At the MACE-MPA-0 (machine-learned potential) level, VZrTiN3 (P3m1) shows a V/N of 10.1 Å^3/atom.
According to GGA-PBEsol, SrCa3Zn2N4 (Amm2) has an effective mass of electrons of 1.28 m_e.
According to GGA-PBE, CrZrCN (R3m) (-1.5% biaxial strain parallel to (0001)) (remark: not the ground state) has a net magnetization of 0.54 μB/atom.
At the PET-OMAD-S (machine-learned potential) level, MgZnSn2O6 (Pm) (ε_[010] = +1.5%, uniaxial) shows a total energy per atom referenced to zero strain of 0.637 meV atom⁻¹ and an applied uniaxial stress (σ > 0 for tension) of 1.146 GPa.
At the r2SCAN+D3(BJ)-ATM level, CdAl2Bi2 (Cmmm) shows a DOS near E_F (about ±0.2 eV) of 0.471 states/eV per atom.
At the GGA-PBEsol level, Y2GeSiO7 (Cm) shows a shortest O nearest-neighbour distance of 1.640 Å and a longest O bond length in the first coordination shell of 1.756 Å.
According to rev-vdW-DF2, NbCo6Ge6 (P6/mmm) has a calculated band gap E_g of 0.00 eV.
At the GGA-PBEsol level, stannite-type Cu2HgGeS4 (ε_[110] = +2.25%, uniaxial) shows a V/N of 19.6 Å^3/atom. Experimentally, unstrained Cu2HgGeS4 (I-42m) has a volume of 19.84 Å³/atom (diffraction).
At the GGA-PBEsol level, WMo2Si6 (C222) (-0.8% uniaxial strain along [001]) shows a total energy per atom referenced to zero strain of 1.064 meV atom⁻¹ and an applied uniaxial stress (σ > 0 for tension) of -3.119 GPa.
According to PBEsol+U, TiGeO4 (F-43m) (remark: doubtful) has a harmonic mean of the directional hole effective masses of 2.198 m_e.
According to PET-OMat-S (machine-learned potential), FePtNi3 (I4mm) (+2% biaxial strain in the (001) plane) has a total energy per atom referenced to zero strain of 5.622 meV atom⁻¹ and a mean in-plane stress σ_∥ (positive = tensile) of 3.435 GPa.
At the GGA-PBE level, InSb (indium antimonide) (+2% biaxial strain parallel to (111)) shows a total energy per atom referenced to zero strain of 6.812 meV atom⁻¹ and a mean in-plane stress σ_∥ (positive = tensile) of 1.464 GPa.
According to GGA-PBEsol, ZrV3N4 (Pm-3m) (remark: doubtful) has a second-order elastic constant C11 of 651.4 GPa.
According to LDA, PbZnSe2 (P-6m2) (at 1 GPa) has a V/N of 27.9 Å^3/atom.
At the GGA-PBEsol level, Zn2GeSiN4 (Pc) (+1.5% biaxial strain in the (001) plane) shows a harmonic mean of the directional hole effective masses of 1.078 m_e, a total energy per atom referenced to zero strain of 5.624 meV atom⁻¹ and a mean in-plane stress σ_∥ (positive = tensile) of 5.659 GPa.
According to revTPSS, ZrTaSiGe (Pmmm) (at 12 GPa) has a DOS near E_F (about ±0.2 eV) of 0.424 states/eV per atom.
According to GGA-PBE, Ti2SiO6 (C2) (ε_[001] = -1%, uniaxial) (remark: doubtful) has a harmonic mean of the directional hole effective masses of 2.082 m_e.
At the GFN1-xTB (tight binding) level, R8 Ge (R-3) shows a DOS near E_F (about ±0.2 eV) of 0.094 states/eV per atom and a relative energy E_rel (reference: P43212 structure) of 3.16 meV atom⁻¹.
At the PET-OMat-S (machine-learned potential) level, ZrTi2N3 (I4/mmm) shows a second-order elastic constant C44 of 113.8 GPa.
At the PET-OMAD-S (machine-learned potential) level, a sheet of TlBr (+3.2% biaxial strain in its plane) shows a total energy per atom referenced to zero strain of 9.546 meV atom⁻¹ and an average in-plane stress (tensile positive) of 0.852 N/m.
According to PET-MAD-S 1.6 (machine-learned potential), a freestanding sheet of InS (indium monosulfide) has an average in-plane Young's modulus of the sheet of 56.02 N/m.
At the GGA-PBEsol level, NaCsGeCl6 (F-43m) shows a V/N of 29.5 Å^3/atom.
At the LDA level, Li2MgSnGe2 (R3m) shows a DOS near E_F (about ±0.2 eV) of 0.167 states/eV per atom.
At the GGA-PBE level, SnSiO4 (F-43m) shows a K_0 of 104 GPa.